With MACE-MPA-0 (machine-learned potential), we obtain for a neutral In interstitial (In_{i}) in ordered In0.875Al0.125As0.625Sb0.375 [Pm] (32-atom cell, from the pure elements) a defect formation enthalpy ΔHf of 2.07 eV. Calculations on V10Co intermetallic [C2/m] with hybrid DFT (HSE06) (remark: doubtful: it includes the strain energy of another functional's geometry) yield a formation energy from the elements of -0.02 eV/atom. With hybrid DFT (HSE06), we obtain for Ca4Ag2Ga intermetallic [R-3m] (remark: doubtful: it includes the strain energy of another functional's geometry) a formation energy from the elements of -0.25 eV/atom. With DFT (PBEsol), we obtain for S-site Cl (ClS) (4-fold site) in NaAsS2 [Cc] (1 in 16) (remark: doubtful: the moment doesn't fit the electron count, so bands are partly filled on this k-mesh) a calculated largest Eg near the Fermi energy of 0.654 eV and a calculated E_LUMO − E_HOMO of 0.000 eV. When undoped NaAsS2 (P21/c) is measured, the band gap is 2.23 eV. With hybrid DFT (HSE06), we obtain for La6GeTe3S2 [C2/m] a DOS near EF (about ±0.4 eV) of 0.364 states/eV per atom. Calculations on S substituting for O (site 1 of 3) in USeO5 [P21/m] (1 in 20) with r2SCAN+D3(BJ) yield a substitutional energy of 2.60 eV. With hybrid DFT (HSE06), we obtain for the (0 1 0) facet of baddeleyite-type titanium dioxide (7.3 Å film) a calculated Eg (direct) of 3.404 eV. As measured, bulk TiO2 (anatase, I41/amd) has a smallest direct gap of 3.98 eV (experiment quoted from earlier work). With MACE-MPA-0+D3(BJ) (machine-learned potential), we obtain for Li4Sn2SO5 [Cm] a formation energy from the elements of -1.78 eV/atom. With optB88-vdW, we obtain for a neutral Si vacancy (VSi) in zirconium ruthenium silicide (ZrRu2Si2) [I4/mmm] (25-atom cell, from the pure elements) (remark: doubtful: it includes the strain energy of another functional's geometry) a defect formation enthalpy ΔHf of 2.48 eV. With r2SCAN+D3(BJ), we obtain for ordered CsPbI1.75Cl1.25 [Pm] a calculated VBM–CBM gap of 2.84 eV. Calculations on Ti substituting for Mg in Mg2PN3 [Cmc21] (1 in 12) with DFT (PBEsol) yield a substitutional energy of 1.65 eV. With DFT (r2SCAN), we obtain for Nb substituting for In in InGaS3 [P61] (1 in 6) a substitutional energy of 0.07 eV.